Simulation summary

[rSCAN] In3P2Sb (Imm2), (010) surface, 6.4 Å film: computed minimum direct band gap = 0.834 eV
[HSE06@PBE] PbCl2-type barium dichloride: computed minimum direct band gap = 6.359 eV
[DFT (r2SCAN)] AlGaAsSb (P3m1), (112̄0) surface, slab thickness = 4.2 Å: computed minimum direct band gap = 1.917 eV
[HSE06@PBE] Li2O (Fm-3m), (111) surface, 10.5 Å film: computed minimum direct band gap = 4.271 eV
[PW91] fluorite-type strontium difluoride, (1 1 0) surface, slab thickness = 10.2 Å: computed minimum direct band gap = 5.557 eV
[rev-vdW-DF2] lead diiodide (Cmce): computed minimum direct band gap = 2.183 eV [measured: PbI2 (hexagonal, P-3m1): band gap 2.32 eV (298 K)]
[hybrid DFT (HSE06)] lithium indium ditelluride (P3m1), (112̄0) surface, slab thickness = 9.2 Å: computed minimum direct band gap = 1.833 eV [measured: bulk LiInTe2 (chalcopyrite, I-42d): band gap 1.46 eV]
[PBE+D3(BJ)] Ta₂S₅ (C2/m), ultrathin sheet, 2-layer slab: computed minimum direct band gap = 0.177 eV
[hybrid DFT (HSE06)] tetragonal zirconium oxide, (1 0 0) surface, slab thickness = 5.4 Å: computed minimum direct band gap = 4.037 eV [measured: ZrO2 (tetragonal, P42/nmc): smallest direct gap 5.87 eV (film, nanostructure, 5 nm layers in Al2O3 nanolaminate, Al2O3 absorption subtracted, optical transmission and reflection)]
[HSE06@PBE] wurtzite InP (P63mc), (11-20) surface, 14.7 Å film: computed minimum direct band gap = 1.628 eV [measured: InP (P63mc): band gap 1.42 eV (nanostructure, 300 K, photoluminescence)]
[SCAN] CuPt-ordered InP₀.₅As₀.₅, (112̄0) surface, slab thickness = 8.5 Å: computed minimum direct band gap = 1.296 eV
[HSEsol] rutile TiO2 (P42/mnm), (100) surface, 6.9 Å film: computed minimum direct band gap = 3.707 eV [measured: bulk TiO2 (rutile, P42/mnm): smallest direct gap 3.2 eV]
[DFT-PBEsol] CdCaF₄ (C2/m), (1 0 0) surface, slab thickness = 12.5 Å: computed minimum direct band gap = 4.335 eV
[PBE+D3(BJ)] Bi₃SbTe₆ (Cm), ultrathin sheet, number of layers: 1: computed minimum direct band gap = 1.165 eV
[DFT-PBE] CuBiSCl2 (Cmcm): computed minimum direct band gap = 0.642 eV [measured: band gap 1.25 eV (orthorhombic Cmcm, powder, UV-vis-NIR diffuse reflectance)]
[HSE06@PBE] Li2TaNbO6 (R-3), (11-20) surface, 7.8 Å film: computed minimum direct band gap = 4.608 eV
[PBE0@PBE] zinc monoxide (F4̄3m), (1 1 0) surface, slab thickness = 9.8 Å: computed minimum direct band gap = 3.425 eV [measured: bulk ZnO (zinc blende, F-43m): band gap 3.27 eV]
[PBE0@PBE] chalcopyrite silver gallium diselenide, (1 1 0) surface, slab thickness = 6.3 Å: computed minimum direct band gap = 2.941 eV [measured: bulk AgGaSe2 (I-42d): band gap 1.8 eV (powder, optical band gap)]
[HSE06@PBE] calcium nitride fluoride (R3̄m), (112̄0) surface, slab thickness = 5.3 Å: computed minimum direct band gap = 1.337 eV
[hybrid DFT (HSE06)] InSc₂N₃ (Immm), (0 1 0) surface, slab thickness = 9.2 Å: computed minimum direct band gap = 2.575 eV
[PBEsol+D3(BJ)] orthorhombic tridymite (silicon(IV) oxide) (C222₁): computed minimum direct band gap = 5.530 eV [measured: SiO2 (P42/mnm): optical gap 8.75 eV (single crystal, 290 K, optical absorption threshold)]
[RPBE+D3] rock-salt MgS (Fm-3m), (001) surface, 10.4 Å film: computed minimum direct band gap = 3.459 eV
[hybrid DFT (HSE06)] ZrNCl (R-3m): computed minimum direct band gap = 3.204 eV [measured: smallest direct gap 3.4 eV (at an unstated temperature, by optical absorption)]
[HSE06@PBE] aluminium nitride (F4̄3m), (1 1 0) surface, slab thickness = 7.7 Å: computed minimum direct band gap = 3.974 eV [measured: AlN (F-43m): smallest direct gap 5.93 eV (film, spectroscopic ellipsometry)]
[DFT (LDA)] magnesium metavanadate (C2/m), (1 1 0) surface, slab thickness = 13.0 Å: computed minimum direct band gap = 2.181 eV
[PBE+D3] InTe (P-6m2), sheet, 2 layers: computed minimum direct band gap = 1.092 eV [measured: InTe (P63/mmc): band gap 1.8 eV (film, 2 layers, scanning tunnelling spectroscopy)]
[HSE06@PBE] CsCNS, (100)-oriented film, thickness ≈ 8 Å, O substituted for the outermost S: computed minimum direct band gap = 5.209 eV
[PBEsol+D3(BJ)] wurtzite indium monoantimonide, (101̄0) surface, slab thickness = 8.1 Å: computed minimum direct band gap = 0.805 eV [measured: bulk InSb (sphalerite, F-43m): band gap 0.17 eV (300 K, direct)]
[DFT (r2SCAN)] bismuth trioxide (R3̄c): computed minimum direct band gap = 2.909 eV [measured: Bi2O3 (β, tetragonal, P-421c): band gap 2.58 eV]
[HSE06@PBE] wurtzite boron monophosphide, (101̄0) surface, slab thickness = 5.5 Å: computed minimum direct band gap = 2.511 eV [measured: BP (F-43m): smallest direct gap 4.25 eV (film, photo- and electroreflectance)]
[HSE06@PBE] ordered Si₀.₅Sn₀.₅ (P3m1), (112̄0) surface, H-terminated 6.4 Å slab: computed minimum direct band gap = 2.036 eV
[DFT (r2SCAN)] B₂NP (R3m), (112̄0) surface, slab thickness = 7.2 Å: computed minimum direct band gap = 1.215 eV